DFT results

Ag2NaLiZn2Se4 (C222) by vdW-DF2 -> hole mass (harmonic mean over directions) 0.824 m_e
ZrIr₂In (P4/mmm) by HSE06 -> formation energy -0.7 eV per atom
Mg₂ScAu (P4mm) by LDA (remark: doubtful) -> mean Fermi velocity 5.185 10⁵ m/s
RuNi₃Al₄ (Im3̄m) by HSE06 -> calculated band gap 0.0 eV
ZnHg2Cu3 (P-3m1) by PBEsol -> bulk modulus 124 GPa
V₆Mo (R3̄), -1.5% isotropic strain within the (0001) plane by MACE-MPA-0 (machine-learned potential) (remark: without LO-TO splitting) -> highest zone-center phonon frequency 254 cm⁻¹
Y2Al (I4/mcm), on the lattice of Y2Ga by LDA -> density of states within about 0.2 eV of the Fermi level 1.544 states/eV per atom
YAuSi (P6₃mc) by SCAN (remark: doubtful) -> volume 20 Å³ per atom [experiment: volume = 20.03 Å³/atom (diffraction)]